According to MACE-MPA-0 (machine-learned potential), Zr10AlPb6Sn (P-31m) (+1.5% uniaxial strain along [11-20]) has a V/N of 23.1 Å³/atom.
According to DFT-PBE, α-PbO2-type SnO2 (No. 60) has a CBM effective mass of 0.16 m_e. Measurements on SnO2 (P42/mnm) find an electron mass of 0.3 m_e (density-of-states).
According to DFT-PBE, monoclinic PdPt3Ge2Si2 (No. 6) has a unit-cell parameter a of 5.798 angstrom, a cell parameter along the b axis of 3.628 angstrom, a cell length c of 6.114 angstrom, a mass per unit volume of 11.53 g/cm3, a mean nearest-neighbour distance of 2.478 angstrom and an interaxial angle β in the conventional cell of 90.08 degrees.
According to DFT (r2SCAN), Fe5CoPtNi (P4/mmm) has a DOS within ~0.2 eV of EF of 0.791 states/eV per atom, a degree of spin polarisation around EF of -63.79 % and a largest atomic spin magnetic moment of 2.999 μ_B.
At the GW (G0W0 from PBEsol) level, trigonal SnSSe (No. 164) shows a calculated minimum direct band gap of 1.660 eV.
According to DFT-PBE, a sheet of MnBiSbTe4 (+3.6% biaxial strain in its plane) (remark: doubtful: the gap is so narrow that the bands may be inverted) has a directional harmonic mean hole mass ⟨1/mh*⟩⁻¹ of 0.456 m_e.
According to DFT (LDA), monoclinic ordered W0.5Mo0.5O3 (No. 6) has an E_f of -2.36 eV per atom.
According to DFT-PBE, GeHf3O8 (Cmmm) has a directional harmonic mean hole mass ⟨1/mh*⟩⁻¹ of 2.060 m_e.
According to DFT-PBE, orthorhombic Zr3Ni5Si8 (No. 25) (pressure: 2 GPa) has a unit-cell parameter a of 3.863 angstrom, a cell parameter along the b axis of 6.882 angstrom, a cell length c of 8.359 angstrom, a mass per unit volume of 5.917 g/cm3, a mean nearest-neighbour distance of 2.449 angstrom and an average first-shell bond length around the Ni site of 2.592 angstrom.
At the PBE0 level, cubic ordered Sn0.125Si0.875 (No. 215) (+1% equibiaxial strain in (001), other strain components zero) shows a calculated minimum direct band gap of 1.531 eV.
According to DFT-PBE, a sheet of As2SeS2 (-2% biaxial strain in its plane) has an electron affinity of 3.65 eV.
At the LAK level, hexagonal ReB2 (No. 194) shows a V/N of 9.2 Å³/atom. Experiment gives it a volume of 9.08 Å³/atom (diffraction).
According to AM05, monoclinic HfSi5N8 (No. 6) has a CBM effective mass of 0.92 m_e.
According to DFT-PBE, Ti2SeS (Imm2) (+0.75% biaxial strain in the (100) plane) (remark: doubtful) has a DOS within ~0.2 eV of EF of 0.208 states/eV per atom.
According to DFT-PBE, rhombohedral YAl3O6 (No. 146) (with the lattice vectors of InAl3O6) has a calculated minimum direct band gap of 5.424 eV.
According to PBE+U, cubic SbNi6PO12 (No. 216) has a unit-cell parameter a of 9.418 angstrom.